Simulation summary

MACE-MPA-0+D3(BJ) (machine-learned potential) run on BaBi2B2O7 in R32 finished: ΔE_f = -2.19 eV atom⁻¹
PBEsol+SOC run on FrAgHgS2 in I-4m2 (remark: doubtful: it includes the strain energy of another functional's geometry) finished: ΔE_f = -0.46 eV atom⁻¹
LDA run on CdMg3ZnSTe4 in Cm (remark: doubtful: it includes the strain energy of another functional's geometry) finished: ΔE_f = -0.72 eV atom⁻¹
PBEsol run on CsNbS2 in P-6m2 finished: ΔE_f = -1.19 eV atom⁻¹
r2SCAN run on Cs4AuHCl2 in P2/m finished: ΔE_f = -1.25 eV atom⁻¹
HSE06 run on Ba2AuSi in R3m finished: ΔE_f = -0.54 eV atom⁻¹
r2SCAN+rVV10 run on BaCaCuIn in R3m finished: ΔE_f = -0.21 eV atom⁻¹
r2SCAN+SOC run on MgCd2Hg2Se5 in R3m finished: ΔE_f = -0.70 eV atom⁻¹
MACE-MPA-0 (machine-learned potential) run on La2Co4Sb3As in Amm2 finished: ΔE_f = -0.56 eV atom⁻¹
LDA run on YRhTe in F-43m finished: ΔE_f = -1.18 eV atom⁻¹
MACE-MPA-0 (machine-learned potential) run on Ni3Al2Sn in P-3m1 finished: ΔE_f = -0.40 eV atom⁻¹
rMS-RPBEl run on Hf2NiAl3 in R-3m finished: ΔE_f = -0.53 eV atom⁻¹
MS0 run on LaPtGe2Si in I4mm (remark: doubtful: it includes the strain energy of another functional's geometry) finished: ΔE_f = -0.81 eV atom⁻¹
LDA run on CdMnP in P4/nmm (remark: doubtful: it includes the strain energy of another functional's geometry) finished: ΔE_f = -0.02 eV atom⁻¹
TM run on La3Sb2Se in P-3m1 finished: ΔE_f = -1.57 eV atom⁻¹
TM run on LaSI in R-3m (remark: doubtful: it includes the strain energy of another functional's geometry) finished: ΔE_f = -2.12 eV atom⁻¹
PBEsol run on MgCdGe2As4 in I-4 finished: ΔE_f = -0.14 eV atom⁻¹
OFR2 run on CaPdAu4 in F-43m finished: ΔE_f = -0.40 eV atom⁻¹
HSE06 run on Ca2PtIn in P4/mmm (remark: doubtful: it relaxed to a cell whose proportions differ from the given one's by over 8%) finished: ΔE_f = -0.68 eV atom⁻¹
HSE06 run on Cs2LiIrO6 in Fm-3m finished: ΔE_f = -0.75 eV atom⁻¹
N12 run on NaCd2GaSe4 in I-42m (remark: doubtful: it includes the strain energy of another functional's geometry) finished: ΔE_f = -0.66 eV atom⁻¹
r2SCAN run on Sr2PbSnO in P4/mmm finished: ΔE_f = -1.32 eV atom⁻¹
LAK run on Ti2N in P-31m finished: ΔE_f = -1.31 eV atom⁻¹; vs experiment: Ti2N (P42/mnm): formation enthalpy = -397.4 kJ/mol (handbook value quoted as experimental)
PBEsol run on L12 TaRh3 in Pm-3m finished: ΔE_f = -0.62 eV atom⁻¹